Simulation summary

Q: What does GGA-PBEsol give for Sr2AsCl (R-3m) (+3% biaxial strain in the (0001) plane, other dimensions held) (remark: doubtful)?
A: The static relative permittivity is 19.2.

Task: estimate the r²SCAN+D3(BJ)-ATM result for Li2SrBr4 (C2/m).
Answer: static relative permittivity 5.7

Q: What does r²SCAN+D3(BJ) give for Sc3GaO6 (R-3, no. 148)?
A: The static relative permittivity is 13.7.

Q: What does r²SCAN+D3(BJ) give for KClF6 (R-3) (+0.75% uniaxial strain along [11-20])?
A: The static relative permittivity is 10.5.

Q: What does GGA-PBEsol give for NaAg2AlF6 (R-3, no. 148)?
A: The static relative permittivity is 10.1.

Q: What does GGA-PBEsol give for K2RbBiF6 (R3, no. 146)?
A: The static relative permittivity is 6.3.

Q: What does GGA-PBEsol give for magnesia (MgO) (P42/mnm, no. 136)?
A: The static relative permittivity is 5.7.
In the lab, MgO (Fm-3m) shows a static permittivity of 10 (298 K).

Q: What does r²SCAN give for Ca3SnF2 (Cmcm, no. 63) (-0.8% (001) biaxial strain) (remark: doubtful)?
A: The static relative permittivity is 21.4.

Task: estimate the r²SCAN result for NaAgGa2S2Te2 (C2) (on the lattice of NaAgAl2S2Te2).
Answer: static relative permittivity 10.3

Q: What does r²SCAN give for Mg2CdZnSe3S (Amm2)?
A: The static relative permittivity is 8.0.

Q: What does r²SCAN give for gallia (Ga2O3) (R-3, no. 148)?
A: The static relative permittivity is 13.9.
In experiments on Ga2O3 (C2/m), the static permittivity is 10 (approximate).

Task: estimate the GGA-PBEsol result for BaSi6N8O (Imm2) (-3.6% biaxial strain in the (001) plane).
Answer: static relative permittivity 12.4

Q: What does GGA-PBEsol give for Be4ZnSe5 (I-4m2, no. 119)?
A: The static relative permittivity is 8.3.

Task: estimate the GGA-PBEsol result for Hf3Ge3N8 (R-3m, no. 166).
Answer: static relative permittivity 26.2

Task: estimate the GGA-PBEsol result for MgTlF3 (Pm-3m, no. 221) (under 4 GPa).
Answer: static relative permittivity 14.2

Q: What does GGA-PBEsol give for ZrGe4SiN8 (R3m)?
A: The static relative permittivity is 22.1.

Q: What does N12 give for Ba2CN2Cl2 (C2/m, no. 12)?
A: The static relative permittivity is 8.1.

Task: estimate the GGA-PBEsol result for CaSbO2Cl (P21/m) (+1% biaxial strain in the (001) plane).
Answer: static relative permittivity 14.1

Q: What does GGA-PBEsol give for CsNa2RhCl6 (R-3)?
A: The static relative permittivity is 5.1.

Task: estimate the r²SCAN result for lanthanum indium oxide (LaInO3) (P63/mmc, no. 194).
Answer: static relative permittivity 19.3
In experiments on LaInO3 (orthorhombic perovskite, Pnma), the static permittivity is 23.7 (single crystal).

Task: estimate the r²SCAN+D4 result for SrThCl6 (R-3, no. 148) (applied [11-20]–[0001] shear of +0.75%).
Answer: static relative permittivity 7.3

Task: estimate the GGA-PBEsol result for MgGeTe2 (R-3m, no. 166) (remark: doubtful).
Answer: static relative permittivity 82.6

Q: What does GGA-PBEsol give for Li4Sr3SnGeN6 (Cm, no. 8)?
A: The static relative permittivity is 25.1.

Q: What does GGA-PBEsol give for SrCaO2 (I41/amd, no. 141) (-3% strain applied along the [110] axis)?
A: The static relative permittivity is 21.4.

Task: estimate the GGA-PBEsol result for NaIrSe2 (R3m, no. 160) (remark: doubtful).
Answer: static relative permittivity 16.4

Task: estimate the r²SCAN result for BaSr2Ga4O9 (R32, no. 155) (remark: doubtful).
Answer: static relative permittivity 23.6

Task: estimate the r²SCAN result for CaO2 (C2/c).
Answer: static relative permittivity 9.0

Q: What does GGA-PBEsol give for scandium orthoaluminate (ScAlO3) (P21/m, no. 11) (+1.5% (100) biaxial strain)?
A: The static relative permittivity is 10.7.

Q: What does GGA-PBEsol give for dimagnesium silicate (Mg2SiO4) (Cmc21, no. 36) (under 15 GPa)?
A: The static relative permittivity is 12.1.
In experiments on Mg2SiO4 (forsterite, Pnma) at ambient pressure, the static permittivity is 6.22 (298 K, at 1 MHz).

Q: What does r²SCAN give for LaAlIn2O6 (R-3, no. 148)?
A: The static relative permittivity is 13.6.

Task: estimate the GGA-PBEsol result for CaZn4S5 (I-4m2, no. 119) (fixed CaZn4Se5 cell).
Answer: static relative permittivity 11.8

Q: What does GGA-PBEsol give for La2SrSnO6 (R-3)?
A: The static relative permittivity is 18.7.